First-principles data

SiO2 (space group C2, No. 5)
functional: GGA-PBEsol
lattice constant a: 7.625 Å
lattice constant b: 11.99 Å
lattice constant c: 4.932 Å
density: 1.934 g/cm³
mean distance to the nearest neighbour: 1.621 Å
β of the conventional cell: 113.8 °
expt.: SiO2 (phase not stated): density 2.65 g/cm³ (crystalline)

MoWB8 (space group C2/m)
functional: GGA-PBEsol
formation energy: -0.19 eV per atom

Ni4GeSi3 (space group P21)
functional: PET-OMat-S (machine-learned potential)
remark: doubtful: it relaxed to a cell whose proportions differ from the given one's by over 8%
bulk modulus: 156 GPa

NaCuS (space group P4/nmm, No. 129)
functional: LDA
electron effective mass: 0.12 electron masses

MoCrSe6 (space group Fm-3m, No. 225), in the MoCrS6 lattice
functional: GGA-PBE
magnetic moment: 0.15 μB per atom

Zr2MoN3 (space group P-3m1, No. 164)
functional: GGA-PBEsol
volume: 11.0 Å³ per atom

h-BN (space group P63/mmc), -1% uniaxial strain along [11-20]
functional: LDA
electron effective mass: 0.52 electron masses

zinc-blende FeN
functional: r²SCAN
remark: doubtful
volume: 9.3 Å³ per atom
expt.: volume 9.99 Å³/atom (diffraction)